Calculated properties

formula; space group; system; functional; remark; atomic volume [Å3/atom]; experiment
SbTe₄; P4/mcc; -; optB88-vdW; -; 34.6; -
Ho₂Co₁₂P₇; P6̄; -; PBE; -; 11.9; -
cesium monoxide (Cs₂O); P6₃/mmc; -; PBEsol+D3(BJ); doubtful: it relaxed to a cell whose proportions differ from the given one's by over 8%; 27.3; Cs2O (R-3m): volume = 33.10 Å³/atom (diffraction)
Mn; Im-3m; at 6 GPa; MEAM (force field); -; 12.0; Mn (I-43m) at ambient pressure: volume = 12.20 Å³/atom (diffraction)
Y₂Co₇B₃; P6/mmm; -; PBE; -; 11.6; -
Ge₃Si; P6̄m2; -; GFN1-xTB (tight binding); -; 23.7; -
cubic perovskite cesium lead tribromide; -; -; r²SCAN; -; 41.8; volume = 40.45 Å³/atom (diffraction)
Ga₂PAs; Pmn2₁; -1% biaxial strain in the (001) plane; PBEsol; -; 21.1; -
Ba₂LaTaS₆; Fm3̄m; at 4 GPa; MACE-MPA-0 (machine-learned potential); -; 26.5; -
NaScBi₂As₂; Pmm2; -; PBE; -; 26.3; -
Li3ZnSn; R3m; +3.6% uniaxial strain along [0001]; PET-MAD-S 1.6 (machine-learned potential); -; 17.2; -
Hf4CN3; Pm-3m; -; SCAN; -; 11.6; -
TiS2; P-3m1; +1.5% biaxial strain in the (0001) plane; LDA; -; 17.7; unstrained TiS2 (P-3m1): volume = 19.14 Å³/atom (diffraction)
Cd₄S₃Se; P3m1; -; PET-OMAD-S (machine-learned potential); -; 25.6; -
YScB₂N₄; P4/mmm; -; PET-OMAD-S (machine-learned potential); -; 10.8; -
CoAgCu; P3m1; -4.5% biaxial strain in the (0001) plane; PBEsol; -; 12.2; -
SnPbO₂; Cmc2₁; at 1 GPa; rev-vdW-DF2; -; 17.7; -
Zn₂PbSn; Pm; +1% biaxial strain in the (001) plane; optB86b-vdW; -; 22.7; -
NbCrAlC; P-6m2; +1.6% biaxial strain in the (11-20) plane; r²SCAN; -; 13.1; -
Au₅CuSn₆; P3̄m1; -; vdW-DF; -; 25.2; -
TaSi2; I4/mmm; -; PET-MAD-S 1.6 (machine-learned potential); -; 14.3; TaSi2 (P6422): volume = 14.47 Å³/atom (diffraction)
Heusler Co₂MnSi; Fm3̄m; -; PBE; -; 11.2; volume = 11.09 Å³/atom (diffraction)
Mg₆S₄TeSe; R3; -; MACE-MPA-0 (machine-learned potential); -; 25.5; -
W₂MoO₉; P4/mmm; at 10 GPa; PET-OMAD-S (machine-learned potential); -; 13.2; -